NbReS2Se2 (Cm) by DFT (LDA) (remark: doubtful) => mean electron mass 0.58 electron masses
WV2ReS8 (P-6m2) by optB88-vdW => net moment 0.2 μB per atom
galena (PbS) by MS2 => volume 26 Å³ per atom [experimental value: volume 26.06 Å³/atom (250 K, diffraction)]
Zn7S6Se (Imm2), -0.5% biaxial strain in the (001) plane by Stillinger-Weber (force field) => energy relative to the unstrained cell 0.346 meV/atom, mean in-plane stress, positive in tension -0.547 GPa